Simulation summary

When a (110)-oriented surface of tetragonal NbTiC$_2$ (space group P4/mmm) (film thickness 8.8 Å) is calculated with PBEsol, the E$_{vac}$ − E$_F$ is 4.0 eV.
When a (110) film of Cr2Al (about 8 Å thick) is calculated with PBEsol, the E$_{vac}$ − E$_F$ is 5.0 eV.
When a (111)-oriented surface of Cu3Au-type Au$_3$Pd (film thickness 9.3 Å) is calculated with PBEsol, the E$_{vac}$ − E$_F$ is 5.4 eV.
When a (110)-oriented surface of B2 AlNi (space group Pm$\bar{3}$m) (film thickness 8.1 Å) is calculated with PBEsol, the E$_{vac}$ − E$_F$ is 4.8 eV. Experiment gives the (110) surface of AlNi (Pm-3m) a work function of 4.8 eV (single crystal, (110) face).